crystal, space group, system, method, remark, result, experimental value
rhombohedral Sb, -, -, r²SCAN+rVV10, -, orientation-averaged shear modulus G 28.9 GPa; E (polycrystalline average) 69.9 GPa; isotropic Poisson ratio ν 0.210; elastic stiffness coefficient c11 104 GPa; elastic stiffness coefficient c12 25.8 GPa; elastic stiffness coefficient c13 23.2 GPa, "shear modulus = 19.61 GPa (polycrystal, 298 K), Young's modulus = 77.911 GPa (polycrystal), Poisson's ratio = 0.33 (rhombohedral, polycrystal, derived from measured elastic moduli), C11 = 101.3 GPa (single crystal, 295 K), C12 = 34.5 GPa (single crystal, 295 K), C13 = 29.2 GPa (single crystal, 295 K)"
B1 YN, -, -, r2SCAN, -, calculated band gap 0.59 eV, band gap = 1.5 eV
chalcopyrite LiGaTe2, I-42d, on the r2SCAN+rVV10 structure, r²SCAN0, -, calculated band gap 3.33 eV, band gap = 2.31 eV (chalcopyrite)
inverse Heusler Fe₂CoSi, -, -, HSEsol, -, formation energy from the elements -0.26 eV/atom, -
spinel ZnFe2O4, Fd-3m, -, revPBE, -, local spin moment on Fe 3.69 μ_B; local spin moment on O 0.08 μ_B, "ordered moment = 4 μB (for Fe, 4.2 K)"
beta-HfB₂O₅, -, -, BLYP, -, formation energy from the elements -2.87 eV/atom, -
zinc-blende BN, -, -, "PBEsol, Reuss's bound at 300 K, on the crystal relaxed again in that", -, K_0 372 GPa, bulk modulus = 369 GPa (cubic)
NaCl-type CaSe, -, -, rev-vdW-DF2, -, mean atomic volume 25.7 Å^3/atom, -
scheelite SrWO4, I41/a, -, r2SCAN, "of the electrons alone, at long wavelengths", refraction index 1.83; Δn 0.00874, "refractive index = 1.8807 (scheelite, single crystal, at 632.8 nm, along c, minimum deviation prism)"
BGO (Bi₄Ge₃O₁₂), -, -, PBE0, -, lattice parameter along the a axis 10.601 Å, a = 10.524 Å (diffraction)
LiEuPSe4, Ama2, on the r2SCAN+rVV10 structure, CAM-B3LYP, -, calculated band gap 4.38 eV, band gap = 2.0 eV
rhombohedral Ni₃S₂, -, -, revTPSS, -, compressional wave velocity v_p 6.03 km/s; S-wave velocity V_S 3.15 km/s; Debye temperature (Θ_D) 444 K, -